When tetragonal LuAg3Sb2 (space group P4/nmm, No. 129) (spin-unpolarized) is calculated with r²SCAN+rVV10, the density ρ is 9.67 g/cm³, the cohesive energy Ec is 3.66 eV per atom and the electronic density of states at the Fermi level N(EF) is 0.198 per eV per atom. When V2Ni3Si (space group P63/mmc) is calculated with r²SCAN, the bulk elastic modulus is 215 GPa. When monoclinic Y3Fe2Co4Si6 (space group C2/m, No. 12) is calculated with r²SCAN, the density ρ is 5.91 g/cm³, the E_compound − E_competing phases is 11 meV/atom, the cohesive energy Ec is 5.26 eV per atom and the electronic density of states at the Fermi level N(EF) is 0.42 per eV per atom. When triclinic BaV2Sb2 (space group P-1, No. 2) is calculated with r²SCAN, the volume is 27 A^3/atom. As measured, As2Te3 (C2/m) has a bulk modulus of 24 GPa (powder, high-pressure X-ray diffraction). We ran r²SCAN+D4 on As2Te3 (space group Cmc21) and found that its bulk elastic modulus is 12 GPa. When triclinic GeAs2S5 (space group P-1, No. 2) is calculated with r²SCAN+rVV10, the density ρ is 3.09 g/cm³, the E_compound − E_competing phases is 45 meV/atom and the cohesive energy Ec is 3.41 eV per atom. When orthorhombic Cu2C (space group Cmmm, No. 65) is calculated with r²SCAN, the density ρ is 6.96 g/cm³, the E_compound − E_competing phases is 532 meV/atom, the cohesive energy Ec is 4.60 eV per atom and the electronic density of states at the Fermi level N(EF) is 0.17 per eV per atom. We ran r²SCAN+rVV10 fit to orders on hexagonal GdIBr (space group P63mc, No. 186) and found that its magnon band width W_mag (fit to spin configurations) is 74 meV, its Weiss temperature θ from a fit to spin-configuration energies is 714 K and its mean-field magnetic ordering temperature from energy mapping is 714 K.